Calculated properties

- Ag2BeSiTe4 (I-4): strained cells' levels (r2SCAN, without spin-orbit coupling) conduction-band deformation potential 3.4 eV
- Hf5CuSb3 (P63/mcm), (10-10) surface: r2SCAN meta-GGA surface formation energy 1.21 J/m^2
- CaMg3Zn (P21/m), (10-1) surface: r2SCAN meta-GGA surface formation energy 0.84 J/m^2
- MgBe2As2 (P-3m1), (0001) surface: r2SCAN meta-GGA surface formation energy 0.47 J/m^2
- Y5Te7 (C2/m): r2SCAN+rVV10 heat of formation -1.65 eV atom⁻¹
- Mg3Pd4Au (Pmmm): r2SCAN meta-GGA heat of formation -0.64 eV atom⁻¹
- TlSe-type InGaTe2: optB86b-vdW net spin moment 0.00 μB per atom
- Cu2Ga2Te3S (C2): r2SCAN+rVV10 lattice thermal conductivity κ_a at 300 K from r2SCAN BTE calculations 8.38 W m⁻¹ K⁻¹, b-axis κ_l at T = 300 K obtained by solving the BTE with the r²SCAN functional 8.08 W m⁻¹ K⁻¹, lattice thermal conductivity κ_L in the c direction at 300 K from the phonon BTE with the r2SCAN functional 7.91 W m⁻¹ K⁻¹, κ-weighted median phonon MFP (r2SCAN, BTE, 300 K) 121.5 nm, average LTC at 300 K excluding isotope scattering, from r2SCAN Boltzmann transport calculations 8.26 W m⁻¹ K⁻¹, r2SCAN+rVV10 four-phonon scattering fraction for heat-carrying modes at 300 K 13.8 %
- Zr3PtC (Cmcm): Boltzmann equation in r2SCAN fractional contribution of intermode tunnelling to κ_ph at T = 300 K from the phonon Boltzmann equation in r2SCAN 2.01 %, average phonon linewidth-to-frequency ratio at 300 K from the Boltzmann transport equation with r2SCAN 0.89 %
- Ba6NpO8 (Fm-3m): HSE06 hybrid DFT calculated min. direct gap 2.54 eV
- Ag2S3 (C2/c), (001) surface: r2SCAN meta-GGA surface formation energy 0.21 J/m^2
- InGa2Te3 (C2/m): r2SCAN+rVV10 lattice thermal conductivity κ_a at 300 K from r2SCAN BTE calculations 1.60 W m⁻¹ K⁻¹, b-axis κ_l at T = 300 K obtained by solving the BTE with the r²SCAN functional 7.65 W m⁻¹ K⁻¹, lattice thermal conductivity κ_L in the c direction at 300 K from the phonon BTE with the r2SCAN functional 1.98 W m⁻¹ K⁻¹, κ-weighted median phonon MFP (r2SCAN, BTE, 300 K) 48.7 nm, average LTC at 300 K excluding isotope scattering, from r2SCAN Boltzmann transport calculations 4.02 W m⁻¹ K⁻¹, four-phonon scattering fraction for heat-carrying modes at 300 K from the Boltzmann transport equation with r2SCAN 9.3 %
- Hf3ZrC4 (Pm-3m): r2SCAN meta-GGA mass per unit volume 11.09 g/cm^3, energy above the lowest-energy combination of other phases 3 meV atom⁻¹, cohesive energy (E_coh) 8.00 eV atom⁻¹, Fermi-level density of states 0.12 per eV per atom
- open-framework Si (Si24) (Cmcm): r2SCAN meta-GGA net spin moment 0.00 μB per atom
- Mg2HgTe3 (Cc): r2SCAN+rVV10 lattice thermal conductivity κ_a at 300 K from r2SCAN BTE calculations 1.25 W m⁻¹ K⁻¹, b-axis κ_l at T = 300 K obtained by solving the BTE with the r²SCAN functional 1.05 W m⁻¹ K⁻¹, lattice thermal conductivity κ_L in the c direction at 300 K from the phonon BTE with the r2SCAN functional 1.27 W m⁻¹ K⁻¹, κ-weighted median phonon MFP (r2SCAN, BTE, 300 K) 77.5 nm, average LTC at 300 K excluding isotope scattering, from r2SCAN Boltzmann transport calculations 1.20 W m⁻¹ K⁻¹, four-phonon scattering fraction for heat-carrying modes at 300 K from the Boltzmann transport equation with r2SCAN 25.0 %
- Cd3TeO6 (R-3): a fit to the RPA's screening (on r2SCAN's bands) range-separation parameter 1.40 Å⁻¹
- Ti2GeO6 (P-31m): r2SCAN meta-GGA net spin moment 0.00 μB per atom
- Bi2Ga4O9 (Pbam): HSE06, of the electrons alone, at long wavelengths optical birefringence 0.057, refraction index 2.006 [experiment: refractive index = 2.113 (at 580 nm, middle principal value, prism method)]
- Ti3SnO8 (Immm): r2SCAN+rVV10 mass per unit volume 5.02 g/cm^3, energy above the lowest-energy combination of other phases 33 meV atom⁻¹, cohesive energy (E_coh) 6.41 eV atom⁻¹
- Pa5Zn (C2/m): r2SCAN meta-GGA mass per unit volume 14.69 g/cm^3, energy above the lowest-energy combination of other phases 18 meV atom⁻¹, cohesive energy (E_coh) 5.57 eV atom⁻¹, Fermi-level density of states 1.30 per eV per atom
- Fe2Co3Ga (P-3m1): r2SCAN meta-GGA highest magnetic moment on any atom 3.00 Bohr magnetons, saturation magnetisation μ_0M_s 1.71 T, abs((N_↑ − N_↓)/(N_↑ + N_↓)) at E_F 65 %, energy gain of the FM state over the most stable alternative spin configuration 115 meV per magnetic atom
- CaRh2O4 (Pnma): G0W0 from r2SCAN offset of the lowest direct bandgap above the fundamental bandgap in one-shot GW before excitonic corrections 0.02 eV
- CeMo2Si2C (P4/mmm): r2SCAN meta-GGA net spin moment 0.00 μB per atom
- HfTa3Si2 (Fmm2): r2SCAN meta-GGA average interband ε_2 from 800 to 2500 nm 28.5, average C_abs/V of a small sphere in water (λ = 700–1350 nm) 5.5 μm² per μm³, average C_abs/V of a small sphere in water (λ = 400–700 nm) 11.7 μm² per μm³